{"compound": "MgCdZn4S6", "space_group": "P3m1", "method": "PET-OMAD-S (machine-learned potential)", "remark": "without LO-TO splitting", "highest optical phonon frequency at Γ [cm-1]": 402}
{"compound": "LaAlSi", "space_group": "I41md", "method": "MACE-MPA-0 (machine-learned potential)", "remark": "without LO-TO splitting", "highest optical phonon frequency at Γ [cm-1]": 403, "lab value": "highest zone-centre phonon 422 cm⁻¹ (body-centered tetragonal, LaPtGe-type, single crystal, 300 K, polarized Raman spectroscopy)"}
{"compound": "BiTaNa2O6", "space_group": "No. 146", "method": "HSE", "remark": "without LO-TO splitting", "highest optical phonon frequency at Γ [cm-1]": 860}
{"compound": "ordered Sc0.8In0.2N", "space_group": "No. 71", "method": "PET-OMAD-S (machine-learned potential)", "remark": "without LO-TO splitting", "highest optical phonon frequency at Γ [cm-1]": 625}
{"compound": "hexagonal YSi2", "system": "under uniaxial strain of +0.8% in the [0001] direction", "method": "r²SCAN", "remark": "without LO-TO splitting", "highest optical phonon frequency at Γ [cm-1]": 407}
{"compound": "MgZr2Sc", "space_group": "No. 119", "method": "HSE", "remark": "without LO-TO splitting", "highest optical phonon frequency at Γ [cm-1]": 255}
{"compound": "NbP2", "space_group": "No. 12", "method": "PET-OMat-S (machine-learned potential)", "remark": "without LO-TO splitting", "highest optical phonon frequency at Γ [cm-1]": 392}
{"compound": "ZnCuZr2", "space_group": "No. 123", "system": "lattice parameters set to Zr2AuZn values", "method": "HSE", "remark": "without LO-TO splitting", "highest optical phonon frequency at Γ [cm-1]": 154}
{"compound": "CsBrCl2", "space_group": "No. 166", "method": "PET-MAD-S 1.6 (machine-learned potential)", "remark": "without LO-TO splitting", "highest optical phonon frequency at Γ [cm-1]": 262}
{"compound": "Ga4NP2Sb", "space_group": "Pmm2", "method": "PET-OMat-S (machine-learned potential)", "remark": "without LO-TO splitting", "highest optical phonon frequency at Γ [cm-1]": 419}
{"compound": "WCaRaBaO6", "space_group": "No. 216", "method": "r²SCAN", "remark": "without LO-TO splitting", "highest optical phonon frequency at Γ [cm-1]": 826}
{"compound": "MgCdZn3O5", "space_group": "R3m", "method": "MACE-MPA-0+D3(BJ) (machine-learned potential)", "remark": "without LO-TO splitting", "highest optical phonon frequency at Γ [cm-1]": 598}